compound & space group & system & measured & method & result \\
\hline
Rb$_{4}$SeTe$_{3}$ & Pm & (001) in-plane biaxial strain of -3% & - & WC & calculated direct gap E$_{g}$,dir 0.728 eV \\
N-niobium pentoxide & C2/m & (001) in-plane biaxial strain of -1% & unstrained Nb2O5 (orthorhombic, Pbam): band gap = 3.5 eV & HSE06 & calculated direct gap E$_{g}$,dir 3.666 eV; ΔE vs. the undeformed cell 3.766 meV per atom; average in-plane normal stress (+ tensile, − compressive) -4.344 GPa \\
Mg2SnS4 & I-42m & +3.6% biaxial strain in the (100) plane & unstrained Mg2SnS4 (orthorhombic, Pnma): band gap = 2.05 eV (approximate) & HSE06 & calculated direct gap E$_{g}$,dir 3.535 eV; ΔE vs. the undeformed cell 7.472 meV per atom; average in-plane normal stress (+ tensile, − compressive) 1.288 GPa \\
C6H18SSi2 & C2/c & at 2 GPa & - & DSH & calculated direct gap E$_{g}$,dir 8.260 eV \\
Hg2GeTe4 & I-42m & - & Hg2GeTe4 (I-4): band gap = 0.4 eV (polycrystal, Goldsmid-Sharp estimate from the measured Seebeck maximum) & HSE06 & calculated direct gap E$_{g}$,dir 1.161 eV; median photon energy of the optical transitions 3.982 eV \\
Co4Sb4SeS3 & R3 & on the lattice of Ir4Sb4SeS3 & - & r2SCAN & calculated direct gap E$_{g}$,dir 0.924 eV \\
BiCsSr & P4/nmm & - & - & HSEsol & calculated direct gap E$_{g}$,dir 1.317 eV; m$_{h}$* (harmonic average over directions) 1.000 m_e; median photon energy of the optical transitions 3.448 eV \\
TiMnPtAl & F-43m & - & - & WC & calculated direct gap E$_{g}$,dir 0.215 eV \\